{"formula": "ZrSHCl", "sg": "R3m", "case": "-1.2% uniaxial strain along [1-100]", "xc": "rVV10", "theoretical band gap [eV]": 2.03}
{"formula": "Ir2CuCr3Zr6", "sg": "No. 65", "xc": "hybrid DFT (HSE06)", "remark": "doubtful", "average volume per atom [Å³ per atom]": 18.1}
{"formula": "W2V5Hf", "sg": "No. 139", "xc": "r2SCAN+SOC", "electronic density of states near the Fermi level (within about 0.2 eV) [states/eV per atom]": 1.457}
{"formula": "Pb3Mo2Sb", "sg": "No. 42", "xc": "DFT (r2SCAN)", "mass per unit volume [g cm⁻³]": 11.64, "mean nearest-neighbour distance [Å]": 2.900, "cell length a [Å]": 5.572, "lattice parameter b [Å]": 9.639, "lattice constant c [Å]": 9.939, "⟨d⟩ from the Pb site to its 15 NNs [Å]": 3.366}
{"formula": "Co3Fe6SiGe2", "sg": "No. 12", "xc": "hybrid DFT (HSE06)", "net magnetic moment μ [μB/atom]": 1.98}
{"formula": "Au2SiTe3", "sg": "Cmc21", "xc": "r2SCAN+D3(BJ)", "hole effective mass mh* harmonically averaged over directions [m₀]": 0.702}
{"formula": "tetraarsenic pentasulfide", "sg": "No. 4", "xc": "r2SCAN+D3(BJ)", "average volume per atom [Å³ per atom]": 25.9, "experiment": "As4S5 (P21/m): volume = 25.17 Å³/atom (diffraction)"}
{"formula": "In5Ga2P7", "sg": "R3m", "xc": "hybrid DFT (HSE06)", "theoretical Eg^dir [eV]": 1.420}
{"formula": "Sr3BaO8", "sg": "No. 44", "xc": "DFT (r2SCAN)", "static relative permittivity": 6.9}
{"formula": "TlGaOs", "sg": "No. 107", "xc": "DFT (r2SCAN)", "formation enthalpy [eV per atom]": 0.45}
{"formula": "Al2GaSb3", "sg": "No. 156", "case": "under 8 GPa pressure", "xc": "DFT (PBEsol)", "lowest Γ-point phonon frequency excluding acoustic modes (imaginary reported as negative) [cm^-1]": 29.78, "isotropic average of the lattice thermal conductivity tensor at room temperature [W m⁻¹ K⁻¹]": 13.79, "lattice thermal conductivity perpendicular to the c axis at room temperature [W m⁻¹ K⁻¹]": 14.15, "lattice thermal conductivity parallel to c (300 K) [W m⁻¹ K⁻¹]": 13.08, "orientation-averaged phonon thermal conductivity at room temperature for isotopically pure material [W m⁻¹ K⁻¹]": 13.98}
{"formula": "TiPSe", "sg": "No. 71", "case": "in the unit cell of ZrPSe", "xc": "r2SCAN+SOC", "electronic density of states near the Fermi level (within about 0.2 eV) [states/eV per atom]": 0.277}
{"formula": "IrB", "sg": "P63/mmc", "xc": "HSEsol", "theoretical band gap [eV]": 0.00}
{"formula": "L12 Mn3Ge", "xc": "DFT (PBEsol)", "lowest Γ-point phonon frequency excluding acoustic modes (imaginary reported as negative) [cm^-1]": 184.0}
{"formula": "Ga2NaRbSi2", "sg": "No. 99", "case": "in the unit cell of RbNaAl2Si2", "xc": "DFT (PBEsol)", "remark": "doubtful", "electronic density of states near the Fermi level (within about 0.2 eV) [states/eV per atom]": 0.141}
{"formula": "CoRu2", "sg": "No. 194", "case": "in the unit cell of Fe2Co", "xc": "DFT (r2SCAN)", "electronic density of states near the Fermi level (within about 0.2 eV) [states/eV per atom]": 0.863, "spin polarization around the Fermi energy [%]": -0.26, "maximum site-projected spin moment [μ_B]": 1.387}
{"formula": "AuTi4AsN2", "sg": "No. 187", "xc": "DFT (r2SCAN)", "cell length a [Å]": 3.104, "lattice constant c [Å]": 12.55, "mass per unit volume [g cm⁻³]": 7.791, "mean nearest-neighbour distance [Å]": 2.254}
{"formula": "AgPt8", "sg": "No. 139", "xc": "r2SCAN+D3(BJ)-ATM+SOC", "electronic density of states near the Fermi level (within about 0.2 eV) [states/eV per atom]": 1.265}
{"formula": "RbLi2As", "sg": "R3m", "xc": "DFT (r2SCAN)", "formation enthalpy [eV per atom]": -0.70}
{"formula": "wurtzite gallium phosphide", "case": "uniaxially strained by -0.8% along [11-20]", "xc": "DFT (r2SCAN)", "theoretical band gap [eV]": 1.70, "experiment": "GaP (P63mc): band gap = 2.19 eV (nanostructure, film, 10 K, photoluminescence excitation)"}
{"formula": "RhCo5", "sg": "P4/mmm", "xc": "DFT (r2SCAN)", "net magnetic moment μ [μB/atom]": 1.71}
{"formula": "Sr2Ra4Se5S", "sg": "No. 12", "xc": "DFT (PBEsol)", "G_VRH [GPa]": 22.59, "polycrystalline Young's modulus (Hill) [GPa]": 57.02, "frequency of the highest optical mode at Γ in the computed cell [cm^-1]": 184.8, "mixing enthalpy with respect to Immm Ra2SrS3 and Immm Ra2SrSe3 [meV/atom]": 3.641, "Voigt-Reuss-Hill Poisson ratio ν_VRH": 0.262, "polycrystalline P-wave velocity [km/s]": 3.431}
{"formula": "Co3NiSi2", "sg": "P-4m2", "xc": "DFT (r2SCAN)", "cell length a [Å]": 3.694, "lattice constant c [Å]": 5.226, "mass per unit volume [g cm⁻³]": 6.790, "mean nearest-neighbour distance [Å]": 2.258, "avg. distance from Co to its 4 NNs [Å]": 2.258}
{"formula": "InAgCl4", "sg": "No. 82", "case": "in the unit cell of NaInCl4", "xc": "hybrid DFT (HSE06)", "remark": "doubtful: it relaxed to a cell whose proportions differ from the given one's by over 8%; without LO-TO splitting", "ω_max(Γ) [cm^-1]": 319}
{"formula": "AlNaS2", "sg": "No. 122", "case": "in the unit cell of AgAlS2", "xc": "hybrid DFT (HSE06)", "theoretical band gap [eV]": 4.95}
{"formula": "InSc2Ag", "sg": "No. 123", "case": "in the unit cell of MgSc2In", "xc": "PET-OMat-S (machine-learned potential)", "lowest Γ-point phonon frequency excluding acoustic modes (imaginary reported as negative) [cm^-1]": 67.45}
{"formula": "Mn2ScSi2", "sg": "No. 139", "case": "in the unit cell of DyMn2Si2", "xc": "TM", "theoretical band gap [eV]": 0.00}
{"formula": "Sn7S3Se4", "sg": "No. 160", "xc": "PET-OMAD-S (machine-learned potential)", "remark": "without LO-TO splitting", "ω_max(Γ) [cm^-1]": 207}
{"formula": "Rh3BaB2", "sg": "No. 191", "xc": "DFT (r2SCAN)", "formation enthalpy [eV per atom]": -0.49}
{"formula": "Ca2NbO4", "sg": "I4/mmm", "xc": "r2SCAN+rVV10", "average volume per atom [Å³ per atom]": 13.4}
{"formula": "Al5InAs4P2", "sg": "No. 156", "xc": "DFT (r2SCAN)", "mass per unit volume [g cm⁻³]": 3.688, "mean nearest-neighbour distance [Å]": 2.434, "cell length a [Å]": 4.008, "lattice constant c [Å]": 19.79, "⟨d⟩ from the P site to its 4 NNs [Å]": 2.444}
{"formula": "Lu4O", "sg": "No. 221", "xc": "DFT (LDA)", "formation enthalpy [eV per atom]": -1.22}